DFT results

| formula | space group | case | measured | method | remark | volume [Å³/atom] |
|---|---|---|---|---|---|---|
| ScGaZnO4 | R3m | - | - | PET-OMat-S (machine-learned potential) | - | 11.7 |
| PdNi3Ge2Si2 | Pm | - | - | DFT (PBE) | - | 13.8 |
| WMoS2Te2 | P-6m2 | at 6 GPa | - | rVV10 | - | 20.3 |
| MnFeNi2 | Pmmm | -2% (001) biaxial strain | - | MEAM (force field) | - | 11.4 |
| Si3C2Ge | Cm | +1.5% (001) biaxial strain | - | DFT (PBEsol) | - | 13.4 |
| FeCoNi2 | Pmm2 | -1.2% (100) biaxial strain | - | MACE-MPA-0 (machine-learned potential) | - | 11.1 |
| CoPtNi2Si4 | Pm | +1% (010) biaxial strain | - | GFN1-xTB (tight binding) | doubtful: it relaxed to a cell whose proportions differ from the given one's by over 8% | 14.0 |
| LaScAl2O6 | P4/mmm | P = 20 GPa | - | PET-MAD-S 1.6 (machine-learned potential) | - | 9.3 |
| LuRu3B2 | P6/mmm | - | volume 12.88 Å³/atom (diffraction) | PET-OMat-S (machine-learned potential) | - | 13.0 |
| SnSiO4 | I41/a | - | - | PET-OMat-S (machine-learned potential) | - | 10.1 |
| PdSi | P4/nmm | - | PdSi (Pnma): volume 14.65 Å³/atom (diffraction) | DFT (PBEsol) | - | 14.0 |
| Hg2SSe | P3m1 | -2.4% biaxial strain in the (0001) plane | - | DFT-LDA | - | 26.0 |
| Al2S3 | R-3c | +1.5% (0001) biaxial strain | - | DFT (PBEsol) | - | 17.5 |
| Cd2HgS3 | P3m1 | - | - | DFT (PBEsol) | - | 25.0 |
| Cu3Rh | R-3m | - | - | DFT (PBE) | - | 12.7 |
| SmCo4Ni5Ge4 | I4/mcm | - | - | DFT (PBE) | - | 13.2 |
| InGa3N4 | P3m1 | -0.5% (0001) biaxial strain | - | DFT-LDA | - | 12.1 |
| PtPdNi2Si4 | Pm | - | - | PET-MAD-S 1.6 (machine-learned potential) | - | 13.4 |
| Pb2RuSnO6 | P4/mmm | - | - | DFT (PBE) | - | 13.4 |
| BN | Fmm2 | - | BN (F-43m): volume 5.91 Å³/atom (diffraction) | DFT-LDA | - | 8.8 |
| SrCoSO2 | P4/mmm | - | - | DFT (PBE) | - | 14.5 |
| PdAuSn8 | C222 | +1% (001) biaxial strain | - | PET-OMAD-S (machine-learned potential) | - | 24.4 |
| MgGeO2 | C2/m | at 5 GPa | - | rev-vdW-DF2 | - | 11.4 |
| RuNiSi4 | R-3m | - | - | revPBE | - | 14.6 |
| LuGaO3 | P6_3/mmc | - | - | SevenNet-0 (machine-learned potential) | - | 12.1 |
| Ti2NbVSi4 | Pmmm | - | - | revTPSS | - | 14.2 |
| TaVC2 | P4/mmm | - | - | PET-OMat-S (machine-learned potential) | - | 10.3 |
| YIn3O6 | R3 | - | - | r2SCAN+D3(BJ) | - | 13.1 |
| Sr2NbRuO6 | I4/m | - | - | DFT (PBEsol) | - | 12.4 |
| simple cubic Sn | - | - | Sn (I41/amd): volume 27.05 Å³/atom (diffraction) | vdW-DF-cx | - | 28.9 |
| Cu2BiSb | P-6m2 | -2% (0001) biaxial strain | - | PET-OMAD-S (machine-learned potential) | - | 19.4 |
| AuNiSe2 | Amm2 | - | - | DFT (PBEsol) | - | 20.7 |